DFT results

Within EAM (force field), CuPtCo (space group P3m1) is found to have a volume of 12.4 Å³/atom. Within PBE+D3(BJ), Sn3NbS7Se (space group P3m1) is found to have a volume of 21.2 Å³/atom. Co2LiC2O7 (space group Cc) was studied in PBE+U, where its volume equals 12.9 Å³/atom. Within MACE-MPA-0 (machine-learned potential), ScGaN2 (space group P-6m2) is found to have a volume of 12.4 Å³/atom. HfTi2CN2 (space group P3m1) was studied in DFT-PBEsol, where its volume equals 10.3 Å³/atom. AgNiAsCl (space group R3m) was studied in MACE-MPA-0 (machine-learned potential), where its volume equals 18.6 Å³/atom. SnW3S4Se4 (space group Pmm2) was studied in PBE+D3(BJ), where its volume equals 20.1 Å³/atom. Within DFT-PBE, Ga2InSb2As (space group Imm2) is found to have a volume of 29.7 Å³/atom. Measurements on CoPt (P4/mmm) find a volume of 13.34 Å³/atom (diffraction). Within SevenNet-0 (machine-learned potential), L10 CoPt (space group P4/mmm) is found to have a volume of 13.6 Å³/atom. AgCoO2 (silver cobalt oxide) (space group R-3m) was studied in PBE+U, where its volume equals 10.7 Å³/atom. Within PBE+D3, Ga6InP2Sb5 (space group R3m) is found to have a volume of 27.9 Å³/atom. LuYSi2O7 (space group C2/m) (-1% biaxial strain in the (100) plane) was studied in DFT (r2SCAN), where its volume equals 12.7 Å³/atom. Within PET-MAD-S 1.6 (machine-learned potential), Al5PAs3Sb (space group Cm) is found to have a volume of 23.6 Å³/atom. Ni2RuTiSi8 (space group Cmmm) (at 8 GPa) was studied in DFT-PBEsol, where its volume equals 13.4 Å³/atom. Within GFN1-xTB (tight binding), Ti8CN3 (space group C222) is found to have a volume of 12.4 Å³/atom. Cu2LiRbTe2 (space group P-3m1) was studied in DFT-PBEsol, where its volume equals 23.5 Å³/atom. Within EAM (force field), Mo5W3 (space group C2) (-1.2% biaxial strain in the (001) plane) is found to have a volume of 15.6 Å³/atom. GaB3N2P2 (space group Cm) was studied in PBE+D3(BJ), where its volume equals 11.0 Å³/atom. Within MACE-MPA-0+D3(BJ) (machine-learned potential), Cs2TeI6 (cesium tellurium iodide) (space group Fm-3m) is found to have a volume of 45.3 Å³/atom. In the lab, unstrained EuTe (Fm-3m) shows a volume of 35.68 Å³/atom (diffraction). Within DFT-PBEsol, EuTe (europium telluride) (space group Fm-3m) (+1% uniaxial strain along [111]) is found to have a volume of 32.5 Å³/atom. Within DFT-PBE, NiLu4P (space group P4/mcc) is found to have a volume of 22.3 Å³/atom. Within EAM (force field), FeCo7 (space group Fmmm) (-3% biaxial strain in the (010) plane) is found to have a volume of 11.0 Å³/atom. Within DFT-PBE, CrHoP2 (space group P4/nmm) is found to have a volume of 16.7 Å³/atom. Zn5MgS6 (space group Cm) was studied in DFT-PBE, where its volume equals 20.7 Å³/atom. Experimentally, unstrained Li2H2SeO5 (P21) has a volume of 11.30 Å³/atom (293 K, diffraction). Within MACE-MPA-0 (machine-learned potential), Li2H2SeO5 (space group P21) (-0.8% uniaxial strain along [001]) is found to have a volume of 12.0 Å³/atom. GaBN2 (space group R3m) (at 20 GPa) was studied in PET-OMat-S (machine-learned potential), where its volume equals 8.1 Å³/atom. WMo (space group R-3m) was studied in DFT-PBEsol, where its volume equals 16.0 Å³/atom. Within GFN1-xTB (tight binding), GaAlP2 (space group R3m) is found to have a volume of 21.9 Å³/atom. Within DFT-PBEsol, MoFeSn (space group P63/mmc) (-2% biaxial strain in the (0001) plane) is found to have a volume of 14.9 Å³/atom. AlInCu2O4 (space group P-3m1) was studied in RPBE, where its volume equals 12.6 Å³/atom. Within GFN1-xTB (tight binding), SnGa8GeO16 (space group P-1) (-3% biaxial strain in the (010) plane) (remark: doubtful: it relaxed to a cell whose proportions differ from the given one's by over 8%) is found to have a volume of 12.0 Å³/atom. Within SevenNet-l3i5+D3(BJ) (machine-learned potential), CdSnO2 (space group P4mm) is found to have a volume of 16.0 Å³/atom.